{"compound": "tetragonal CuAlSe2", "space_group": "P42/m", "observed": "CuAlSe2 (I-42d): static permittivity = 8.28 (in the basal plane, polarised infrared reflectivity)", "method": "r2SCAN", "static dielectric constant κ": 6.0}
{"compound": "monoclinic Cs3RbAu2P2", "space_group": "Pm", "method": "r2SCAN", "remark": "doubtful", "static dielectric constant κ": 14.2}
{"compound": "triclinic ZnIn2S2Se2", "space_group": "P1", "system": "at 6 GPa", "method": "r2SCAN", "min. optical phonon freq. at Γ (imag. as negative) [cm-1]": 71.98}
{"compound": "VNb", "space_group": "Fd-3m", "method": "HSE06", "remark": "doubtful: a missing or small moment may come from starting with too little spin, or none", "volume per atom [A^3/atom]": 15.5}
{"compound": "monoclinic Ag2PbTiS2Se2", "space_group": "C2", "system": "at the lattice parameters of Ag2PbSnS2Se2", "method": "r2SCAN", "min. optical phonon freq. at Γ (imag. as negative) [cm-1]": 13.70}
{"compound": "rhombohedral VS2", "space_group": "R3m", "method": "r2SCAN+D3(BJ)", "net magnetic moment μ [Bohr magnetons per atom]": 0.32}
{"compound": "tetragonal Ba2Cd2As2O", "space_group": "I4/mmm", "method": "PBEsol", "bulk modulus B [GPa]": 47}
{"compound": "trigonal CsSnSbBr6", "space_group": "P312", "method": "MACE-MPA-0 (machine-learned potential)", "formation energy from the elements [eV per atom]": -1.14}